With MACE-MPA-0 (machine-learned potential), we obtain for monoclinic CoPtSi₂ (P2₁) an enthalpy of formation of -0.5 eV/atom.

Calculations on γ-TiAl with SCAN (remark: doubtful: it includes the strain energy of another functional's geometry) yield an enthalpy of formation of -0.5 eV/atom. Experiment gives it a formation enthalpy of -72.7 kJ/mol.

With PET-OMat-S (machine-learned potential), we obtain for trigonal CoNiSn (P3m1) an enthalpy of formation of 0.0 eV/atom.

With PBEsol, we obtain for monoclinic Tl₂Ge₂Br₃I₃ (Cm) an enthalpy of formation of -0.7 eV/atom.

Calculations on rhombohedral In₂PSb (R3m) with PBE yield an enthalpy of formation of -0.1 eV/atom.

With PBE, we obtain for ZrPd3Si2Ge2 (Pm) an enthalpy of formation of -0.4 eV/atom.

With PBE, we obtain for hexagonal TaZrSe₂ (P6̄m2) an enthalpy of formation of -0.5 eV/atom.

Calculations on rhombohedral Ca₂LaIrO₆ (R3̄) with MACE-MPA-0 (machine-learned potential) yield an enthalpy of formation of -2.4 eV/atom.

With PBE, we obtain for Ho2Co3Ge5 (C2/c) an enthalpy of formation of -0.6 eV/atom.

Calculations on tetragonal RuPdSn₈ (I4̄c2) with PBEsol yield an enthalpy of formation of -0.2 eV/atom.

With optB88-vdW, we obtain for tetragonal ZrW₄N₅ (I4/m) an enthalpy of formation of -0.7 eV/atom.

Calculations on MnAgAl4 (I4/mmm) with SevenNet-0 (machine-learned potential) yield an enthalpy of formation of -0.1 eV/atom.

With PBE+D3(BJ), we obtain for hexagonal BiTaTe₄ (P6̄m2) an enthalpy of formation of -0.1 eV/atom.

Calculations on tetragonal ScGaN₂ (P4/mmm) with PBEsol yield an enthalpy of formation of -1.1 eV/atom.

Calculations on hexagonal Mn₂P (P6̄2m) (spins ferromagnetic) with r2SCAN (remark: doubtful: it includes the strain energy of another functional's geometry) yield an enthalpy of formation of -0.5 eV/atom.

With PBEsol, we obtain for tetragonal K₂PbSnF₆ (P4/mmm) an enthalpy of formation of -2.4 eV/atom.